First-principles data

| compound | symmetry | case | experiment | functional | average volume per atom [Å³/atom] |
|---|---|---|---|---|---|
| Cs2KInCl4 | Cm, #8 | - | - | HSE06 | 39.4 |
| Sc2S2Te | Immm, #71 | - | - | HSE06 | 25.1 |
| Fe2Au6Cu | C2/m, #12 | - | - | EAM (force field) | 15.2 |
| Mg5Ni6Al | Immm, #71 | - | - | HSE06 | 13.4 |
| W3TaB4 | Amm2, #38 | (100)-plane biaxial strain: +2% | - | r2SCAN | 10.8 |
| C3H6N10Se3 | P1, #1 | under 2 GPa | - | r²SCAN+D3(BJ) | 10.9 |
| Cr3Ni | Pm-3n | -0.5% biaxial strain in the (001) plane | - | MEAM (force field) | 12.0 |
| C26H12Cl4GaS14 | P2_1/m, #11 | - | volume 15.65 Å³/atom (296 K, diffraction) | rVV10 | 15.2 |
| Pd4CuIn5 | P3m1, #156 | (0001)-plane biaxial strain: -2% | - | PET-MAD-S 1.6 (machine-learned potential) | 18.2 |
| GaSbO4 | P2/c | - | - | LAK | 10.8 |
| HfMn2Ag3 | P4/mmm, #123 | - | - | r2SCAN | 17.5 |
| Li4RhO4 | I4/m, #87 | - | - | SevenNet-l3i5 (machine-learned potential) | 10.8 |
| ordered Sn0.25Ge0.5Si0.25Se2 | P-4, #81 | - | - | LDA | 26.0 |
| Sn3Si3N8 | Pm | - | - | PET-OMat-S (machine-learned potential) | 13.6 |
| Cs6TaNbPo8 | P-43m | - | - | PBEsol | 48.4 |
| LaMo2Si2C | P4/mmm, #123 | - | - | r2SCAN | 16.4 |
| MnRhCoGe | F-43m, #216 | under uniaxial strain of -2% in the [111] direction | - | LDA | 12.0 |
| RbTe | P-62m, #189 | under 0.5 GPa | - | AM05 | 46.1 |
| CoPt3 | P4/mmm | - | CoPt3 (Pm-3m): volume 14.06 Å³/atom (diffraction) | OFR2 | 14.1 |
| Sc3RhNi2Ge3 | Amm2, #38 | - | - | r2SCAN | 15.7 |
| IrHgSe4 | P2/m, #10 | - | - | PBEsol | 21.9 |
| ordered Hg0.25Zn0.75S0.5Se0.5 | R3m, #160 | - | - | MACE-MPA-0 (machine-learned potential) | 23.4 |
| DyMnSb2 | P4/nmm, #129 | - | - | PET-OMat-S (machine-learned potential) | 23.7 |
| ordered Cu2CdSn0.5Si0.5SSe3 | Cm, #8 | under uniaxial strain of +1% in the [001] direction | - | HSE06 | 23.0 |
| ordered SrMg0.25Zn0.75Ge | C2/c, #15 | - | - | r2SCAN | 25.2 |
| SnHg3S4 | P-43m, #215 | - | - | r2SCAN | 27.8 |
| Nb3Mo2Cu2 | R3m | - | - | r2SCAN | 16.0 |
| Rh2CuNiAl2 | Cmmm | - | - | PET-OMat-S (machine-learned potential) | 15.7 |
| La2RhPt3Sn4 | P-4m2, #115 | - | - | PET-OMat-S (machine-learned potential) | 22.9 |
| ordered CuSr0.5Ca0.5MgSiN3 | C2, #5 | - | - | HSE06 | 12.2 |
| K4Cd4As2BiSb | I4mm, #107 | (110)-plane biaxial strain: -1.2% | - | r2SCAN | 29.7 |
| Pd6SbTe2 | I4mm, #107 | - | - | HISS | 18.9 |